{"compound": "Al2GeSe", "space_group": "I-42d, #122", "system": "sulfur replacing selenium, substitution level 1/10", "method": "r2SCAN meta-GGA", "length of lattice vector a [Å]": 5.702, "unit cell dimension c [Å]": 11.54, "average bond length at the dopant site (4 nearest neighbors) [Å]": 2.451, "lattice volume change on a per-atom basis [%]": -0.794}
{"compound": "TiZrSi", "space_group": "P31m, #157", "system": "germanium replacing silicon (next to 6 Ti and 3 Zr), substitution level 1/9", "method": "r2SCAN meta-GGA", "length of lattice vector a [Å]": 7.044, "unit cell dimension c [Å]": 3.700, "average bond length at the dopant site (9 nearest neighbors) [Å]": 2.672, "lattice volume change on a per-atom basis [%]": 0.313}
{"compound": "Ni3Pt2Co2", "space_group": "P-1, #2", "method": "GGA-PBEsol", "length of lattice vector a [Å]": 3.593, "unit cell dimension b [Å]": 4.432, "unit cell dimension c [Å]": 5.771, "density ρ [g cm⁻³]": 13.67, "average nearest-neighbor distance [Å]": 2.522, "average distance between Pt and its 12 nearest neighbours [Å]": 2.567}
{"compound": "orthorhombic RuB2", "system": "niobium replacing ruthenium, substitution level 1/8", "method": "r2SCAN meta-GGA", "length of lattice vector a [Å]": 2.893, "unit cell dimension b [Å]": 4.630, "unit cell dimension c [Å]": 4.076, "average bond length at the dopant site (8 nearest neighbors) [Å]": 2.262, "lattice volume change on a per-atom basis [%]": 1.531}
{"compound": "ZnCo4Ti3", "space_group": "R-3m, #166", "system": "hafnium replacing titanium (14-fold site), substitution level 1/12", "method": "r2SCAN meta-GGA", "length of lattice vector a [Å]": 4.170, "unit cell dimension c [Å]": 20.49, "average bond length at the dopant site (14 nearest neighbors) [Å]": 2.766, "lattice volume change on a per-atom basis [%]": 1.330}
{"compound": "ZnCd3O4", "space_group": "Pmn2_1, #31", "system": "gold replacing zinc, substitution level 1/4", "method": "GGA-PBEsol", "length of lattice vector a [Å]": 7.187, "unit cell dimension b [Å]": 6.090, "unit cell dimension c [Å]": 5.494, "average bond length at the dopant site (4 nearest neighbors) [Å]": 2.216, "lattice volume change on a per-atom basis [%]": 0.980}
{"compound": "K2RbI3", "space_group": "Immm, #71", "system": "cesium replacing potassium, substitution level 1/10", "method": "r2SCAN meta-GGA", "length of lattice vector a [Å]": 5.120, "unit cell dimension b [Å]": 7.253, "unit cell dimension c [Å]": 15.38, "average bond length at the dopant site (6 nearest neighbors) [Å]": 3.776, "lattice volume change on a per-atom basis [%]": 1.997}
{"compound": "MnUO4", "space_group": "Imma, #74", "method": "GGA-PBEsol", "length of lattice vector a [Å]": 6.591, "unit cell dimension b [Å]": 6.882, "unit cell dimension c [Å]": 6.482, "expt.": "a = 6.647, b = 6.984, c = 6.75 Å (diffraction, on the paper's own axes)"}
{"compound": "Au3Nb2", "space_group": "I4/mmm, #139", "method": "GGA-PBEsol", "length of lattice vector a [Å]": 2.872, "unit cell dimension c [Å]": 20.58, "density ρ [g cm⁻³]": 15.20, "average nearest-neighbor distance [Å]": 2.854, "minimum interatomic distance [Å]": 2.850}
{"compound": "stannite Cu2CdSnS4", "space_group": "I-42m", "system": "Si substituting for Sn, 1 in 4", "method": "r2SCAN meta-GGA", "length of lattice vector a [Å]": 5.553, "unit cell dimension c [Å]": 10.72, "average bond length at the dopant site (4 nearest neighbors) [Å]": 2.162, "lattice volume change on a per-atom basis [%]": -2.605}
{"compound": "Ni5Pd5Pt2Fe4", "space_group": "Cm, #8", "system": "lithium replacing nickel (site 3 of 3), x_Li = 10%", "method": "GGA-PBEsol", "length of lattice vector a [Å]": 10.45, "unit cell dimension b [Å]": 7.480, "unit cell dimension c [Å]": 5.229, "average bond length at the dopant site (12 nearest neighbors) [Å]": 2.613, "lattice volume change on a per-atom basis [%]": 0.369}
{"compound": "ZnCu3Ca2", "space_group": "P6_3/mmc, #194", "method": "r2SCAN meta-GGA", "length of lattice vector a [Å]": 5.362, "unit cell dimension c [Å]": 8.513, "density ρ [g cm⁻³]": 5.267, "average nearest-neighbor distance [Å]": 2.766, "minimum interatomic distance [Å]": 2.619}
{"compound": "MgSb4Te7", "space_group": "P-3m1", "system": "Sn substituting for Sb (site 2 of 2), 1 in 12", "method": "r2SCAN+D3(BJ)", "length of lattice vector a [Å]": 4.268, "unit cell dimension c [Å]": 24.02, "average bond length at the dopant site (6 nearest neighbors) [Å]": 3.086, "lattice volume change on a per-atom basis [%]": -0.438}
{"compound": "CdF2", "space_group": "P4_2/mnm, #136", "system": "indium replacing cadmium, substitution level 1/8", "method": "r2SCAN meta-GGA", "length of lattice vector a [Å]": 5.115, "unit cell dimension c [Å]": 3.522, "average bond length at the dopant site (6 nearest neighbors) [Å]": 2.127, "lattice volume change on a per-atom basis [%]": 0.666}
{"compound": "Ca2Ni3O8", "space_group": "C2/m", "method": "HSE06 hybrid DFT", "length of lattice vector a [Å]": 10.91, "unit cell dimension b [Å]": 5.717, "unit cell dimension c [Å]": 4.864, "density ρ [g cm⁻³]": 4.455, "average nearest-neighbor distance [Å]": 1.905, "β (conventional cell) [deg]": 109.3}
{"compound": "Ga2Nb2Ti", "space_group": "P4/mbm, #127", "method": "r2SCAN meta-GGA", "length of lattice vector a [Å]": 6.868, "unit cell dimension c [Å]": 3.517}